DFT results

r2SCAN meta-GGA predicts that Ba3In2O4S2 (space group #139) has a theoretical width of the largest electronic gap close to EF of 0.720 eV and a theoretical E_LUMO − E_HOMO of 0.720 eV.

HSE06 hybrid DFT gives chalcopyrite ZnSiAs2 (space group I-42d) a theoretical width of the largest electronic gap close to EF of 1.840 eV and a theoretical E_LUMO − E_HOMO of 1.840 eV. In experiments on it, the band gap is 1.7 eV (chalcopyrite, 298 K).

r²SCAN+D3(BJ) predicts that Ce substituting for Hf in HfSe3 (space group P21/m) (1 in 8) has a theoretical width of the largest electronic gap close to EF of 0.730 eV and a theoretical E_LUMO − E_HOMO of 0.730 eV. As measured, undoped HfSe3 (ZrSe3 type, P21/m) has an optical gap of 1.02 eV (diffuse reflectance spectroscopy).

DD-RSH-CAM gives chalcopyrite CuGaS2 (space group I-42d) a theoretical width of the largest electronic gap close to EF of 2.716 eV and a theoretical E_LUMO − E_HOMO of 2.716 eV. Experimentally, it has a band gap of 2.4 eV (chalcopyrite, direct).

HSE06 hybrid DFT gives a neutral H interstitial in CsB3H8 (space group Cmcm) (72-atom cell) a theoretical width of the largest electronic gap close to EF of 3.041 eV, a theoretical E_LUMO − E_HOMO of 1.834 eV, a net spin magnetisation per cell of 1 μ_B and a highest spin magnetic moment among all atomic sites of 0.148 μ_B.

DD-RSH-CAM gives ordered Mg0.25Zn0.75O (space group #26) a theoretical width of the largest electronic gap close to EF of 4.773 eV and a theoretical E_LUMO − E_HOMO of 4.773 eV. When Mg0.25Zn0.75O (alloy, wurtzite, P63mc) is measured, the band gap is 3.8 eV (film, 300 K, optical absorption).

DD-RSH-CAM predicts that substitutional Sn on the Se site in SiSe2 (space group #12) (1 out of 24) has a theoretical width of the largest electronic gap close to EF of 3.162 eV and a theoretical E_LUMO − E_HOMO of 3.162 eV. In the lab, undoped SiSe2 (phase not stated) shows a band gap of 2.4 eV.

HSE06 hybrid DFT gives substitutional Sb on the Sn site in Na2ZnSn2S6 (space group #43) (1 out of 8) (remark: doubtful) a theoretical width of the largest electronic gap close to EF of 0.908 eV, a net spin magnetisation per cell of 0.000 μ_B and a highest spin magnetic moment among all atomic sites of 0.000 μ_B. Measurements on undoped Na2ZnSn2S6 (orthorhombic, Fdd2) find a band gap of 2.71 eV.